Calculated properties

SmAsO<sub>4</sub> [I4<sub>1</sub>/a, no. 88] by r2SCAN -> net magnetization 0.8 μB/atom
InGaSSe [P3m1] by r2SCAN+D4 -> lowest ω<sub>opt</sub>(Γ) (< 0 if imaginary) 18.69 cm-1
MoW<sub>6</sub>N<sub>7</sub> [Cm, no. 8], +1% uniaxial strain along [010] by PBE -> theoretical band gap E<sub>g</sub> 0.0 eV
Cu3PSb [Pmm2] by PBE -> lowest ω<sub>opt</sub>(Γ) (< 0 if imaginary) 61.30 cm-1
AlRuBi<sub>2</sub>O<sub>6</sub> [P4/mmm, no. 123] by MACE-MPA-0 (machine-learned potential) (remark: without LO-TO splitting) -> maximum zone-center phonon frequency (no LO-TO splitting) 674 cm-1
Ga6N5P [P3m1] by PBEsol -> D(E) averaged from about 0.4 eV below to about 0.4 eV above E<sub>F</sub> 0.059 states/eV per atom
Ge<sub>2</sub>Ga<sub>2</sub>Te<sub>5</sub> [P-3m1, no. 164], -1.5% biaxial strain in the (0001) plane by rev-vdW-DF2 (remark: doubtful) -> D(E) averaged from about 0.2 eV below to about 0.2 eV above E<sub>F</sub> 0.409 states/eV per atom, total energy per atom referenced to zero strain 3.240 meV/atom
orthorhombic FeSe<sub>2</sub>, +2.4% uniaxial strain along [010], other dimensions held by GW (G0W0 from PBE) (remark: doubtful: the k-points may have missed a band edge, or a crossing of bands) -> theoretical band gap E<sub>g</sub> 0.5 eV; vs expt.: unstrained FeSe2 (Pnnm): band gap = 0.9 eV
1T-CrS<sub>2</sub>, -1.2% uniaxial strain along [1-100] by rev-vdW-DF2 -> ⟨ε<sub>⊥</sub>⟩ 0.345 %
smithsonite (ZnCO<sub>3</sub>) by r2SCAN -> lowest ω<sub>opt</sub>(Γ) (< 0 if imaginary) 153.7 cm-1, average electronic part of the relative permittivity 3.237, isotropically averaged refractive index n(λ → ∞) 1.799, n<sub>e</sub> − n<sub>o</sub> -0.226; vs expt.: refractive index = 1.7, size of the birefringence = 0.227 (smithsonite, at 589 nm)
thortveitite-type In<sub>2</sub>Si<sub>2</sub>O<sub>7</sub>, +1% biaxial strain in the (001) plane by PBE -> average volume per atom 13 Å3/atom; vs expt.: unstrained In2Si2O7 (C2/m): volume = 11.89 Å³/atom (300 K, diffraction)
AlGa<sub>5</sub>N<sub>4</sub>P<sub>2</sub> [Cm, no. 8], +2% biaxial strain in the (001) plane by MS2 -> total energy per atom referenced to zero strain 7.834 meV/atom, average in-plane stress (tensile positive) 4.471 GPa
NbTaLi<sub>2</sub>O<sub>6</sub> [R3, no. 146], +4.5% uniaxial strain along [1-100], other dimensions held by HSE06@PBE -> theoretical lowest direct bandgap 5.271 eV
Co<sub>3</sub>Pd<sub>2</sub>MoSi<sub>3</sub> [Amm2, no. 38] by optB88-vdW (remark: doubtful: it includes the strain energy of another functional's geometry) -> heat of formation -0.4 eV atom⁻¹
Pb2SnHfO6 [R3m], -1.5% uniaxial strain along [11-20] by PBE -> average volume per atom 14 Å3/atom
Zn<sub>5</sub>Pd<sub>5</sub>Zr<sub>2</sub> [Cm, no. 8], -1.6% biaxial strain in the (001) plane by PET-OMat-S (machine-learned potential) -> total energy per atom referenced to zero strain 5.265 meV/atom, average in-plane stress (tensile positive) -3.345 GPa
SrCl<sub>2</sub> [Pnnm, no. 58] by r2SCAN -> ε(0) 7; vs expt.: SrCl2 (Fm-3m): static permittivity = 9.19 (298 K)
GaIn<sub>2</sub>As<sub>3</sub> [P3m1, no. 156] by PBE -> heat of formation -0.3 eV atom⁻¹
Li7MnAs4 [P-42m] by MACE-MPA-0 (machine-learned potential) -> heat of formation -0.5 eV atom⁻¹
Zr<sub>2</sub>Hf<sub>3</sub>C<sub>4</sub>N [Cm, no. 8], -2% biaxial strain in the (100) plane by PBEsol -> a-axis length 10.86 angstrom, b lattice parameter 3.196 angstrom, unit-cell parameter c 7.827 angstrom, density 10.89 g/cm^3, nearest-neighbor distance averaged over all atoms 2.261 angstrom, shortest Zr–X distance (X in the first shell) 2.268 angstrom
AlBiS<sub>3</sub> [R3c, no. 161] by PET-OMAD-S (machine-learned potential) -> average volume per atom 21 Å3/atom
K2OsCl3Br3 [Fmm2] by MACE-MPA-0 (machine-learned potential) -> lowest ω<sub>opt</sub>(Γ) (< 0 if imaginary) -28.22 cm-1
MnCuTe2 [P-3m1] by PET-OMat-S (machine-learned potential) -> compression modulus 57 GPa
LiF by PBE+SOC -> theoretical band gap E<sub>g</sub> 9.4 eV; vs expt.: band gap = 13.6 eV (direct, at zone centre)
HfSi<sub>3</sub>O<sub>8</sub> [Immm, no. 71] by r2SCAN -> average volume per atom 9 Å3/atom
GeSb2Te4 [I-4m2] by LDA -> average volume per atom 31 Å3/atom
WNbSe<sub>4</sub> [P-3m1, no. 164] by optB88-vdW -> D(E) averaged from about 0.4 eV below to about 0.4 eV above E<sub>F</sub> 0.403 states/eV per atom
Ga<sub>3</sub>Au [P6<sub>3</sub>/mmc, no. 194] by LDA (VWN) (remark: doubtful) -> D(E) averaged from about 0.2 eV below to about 0.2 eV above E<sub>F</sub> 0.333 states/eV per atom
Ag6S2HCl [C2] by HSE06@PBE -> theoretical band gap E<sub>g</sub> 1.9 eV
Y2GaInN4 [I-4m2] by PBE -> directional harmonic mean hole mass ⟨1/m<sub>h</sub>*⟩⁻¹ 0.822 mₑ
CeLa<sub>3</sub>O<sub>4</sub> [Amm2, no. 38], at 15 GPa by PBE -> DOS at the Fermi level 0.220 states/eV per atom, spin polarization near E<sub>F</sub> 67.88 %, largest single-site spin moment (m<sub>max</sub>) 0.852 μ_B
SnTiS<sub>4</sub> [P3m1, no. 156], -2% biaxial strain in the (0001) plane by PBE+D3(BJ) -> a-axis length 3.459 angstrom, unit-cell parameter c 11.61 angstrom, density 4.071 g/cm^3, nearest-neighbor distance averaged over all atoms 2.479 angstrom, shortest Sn–X distance (X in the first shell) 2.527 angstrom, d<sub>max</sub> from Sn to its first coordination shell 2.529 angstrom